Q: What does DFT-PBEsol give for PbZnSSe (P3m1)?
A: The hole mass (harmonic mean over directions) is 0.709 m_e.

In the lab, unstrained Fe5B2P (tetragonal Cr5B3-type, I4/mcm) shows a saturation moment per atom of 1.075 μB (single crystal, magnetisation).
Q: What does DFT-PBEsol give for Fe5B2P (I4/mcm) (+1.5% (001) biaxial strain)?
A: The magnetic moment is 1.01 μB per atom.

Task: estimate the DFT-PBE result for a nanosheet of GeS2.
Answer: calculated smallest direct gap 1.581 eV

Task: estimate the PET-OMAD-S (machine-learned potential) result for PTaO4 (Cmmm) (uniaxial strain ∥ [010]: +3%).
Answer: volume 9.7 Å³ per atom

Q: What does PET-OMat-S (machine-learned potential) give for LaPtInSi2 (Pmm2) (uniaxial strain ∥ [100]: -1%)?
A: The volume is 20.5 Å³ per atom.

Q: What does PET-OMAD-S+D3(BJ) (machine-learned potential) give for YSeH (P-6m2) (uniaxial strain ∥ [11-20]: +2.4%)?
A: The volume is 15.6 Å³ per atom.

Experimentally, TiO2 (I41/amd) has a highest zone-centre phonon of 639 cm⁻¹ (anatase, powder, Raman).
Q: What does rev-vdW-DF2 give for anatase TiO2 (remark: doubtful: the differences between the cells may be largely numerical noise or rounding; without LO-TO splitting)?
A: The highest zone-center phonon is 625 cm⁻¹.

Q: What does MACE-MPA-0 (machine-learned potential) give for Ti2VC3 (I4/mmm) (remark: without LO-TO splitting)?
A: The highest zone-center phonon is 640 cm⁻¹.